Cs3RhClF5 in Cm was studied in HSE, where its theoretical smallest direct gap equals 4.297 eV.
Within WC, CdBe₃S₃Se in Pmm2 is found to have a theoretical smallest direct gap of 2.523 eV.
Ti₂Ni in I4/mcm was studied in LDA, where its theoretical band gap equals 0.00 eV.
W₂MoCo₂Ni₇ in C2/m was studied in GGA-PBEsol, where its density of states within about 0.4 eV of the Fermi level equals 1.000 states/eV per atom.
Within HSE, In₂AlBN₄ in R3m is found to have a volume of 11.7 Å³ per atom.
LiAlTe2 in I-42d was studied in GGA-PBEsol, where its volume equals 29.5 Å³ per atom.
Within HSE06+D3(BJ), C₄H₁₀Br₂CuN₁₀ in P1̄ (pressure: 8 GPa) is found to have a theoretical band gap of 2.91 eV.
Ba₂PdAu₃Ga₄ in P4̄m2 was studied in GGA-PBEsol, where its density of states within about 0.2 eV of the Fermi level equals 0.508 states/eV per atom.
MgGeO3 in Pbca (-0.75% biaxial strain in the (001) plane) was studied in GGA-PBEsol, where its energy relative to the unstrained cell equals 0.837 meV/atom and its mean in-plane stress, positive in tension equals -1.583 GPa.
Within mTASK, CdTlN₃O₆ in R3 (remark: doubtful) is found to have a hole mass (harmonic mean over directions) of 1.594 m_e.
Within r²SCAN, In₂Ga₃As₂Sb₃ in R3m is found to have a volume of 28.8 Å³ per atom.
InScGe2O7 in C2 was studied in HSE, where its theoretical smallest direct gap equals 4.748 eV and its hole mass (harmonic mean over directions) equals 1.513 m_e.
Ga₂SiSe in I4̄2d (+1.5% [100]/[001] shear strain) was studied in HSE, where its theoretical smallest direct gap equals 1.865 eV, its median energy of the optical transitions equals 4.596 eV, its energy relative to the unstrained cell equals 0.916 meV/atom and its shear stress equals 0.711 GPa.
Within r²SCAN, LaTa2Si2 in I4/mmm is found to have a density of states within about 0.2 eV of the Fermi level of 0.326 states/eV per atom.
Experimentally, unstrained Ag (Fm-3m) has a volume of 17.06 Å³/atom (diffraction). Ag in Im-3m (+1.2% uniaxial strain along [001]) was studied in r²SCAN+D3(BJ), where its volume equals 16.9 Å³ per atom.
C₁₈H₁₀F₃NO₆S₄ in P1̄ was studied in PBE0, where its theoretical band gap equals 2.49 eV.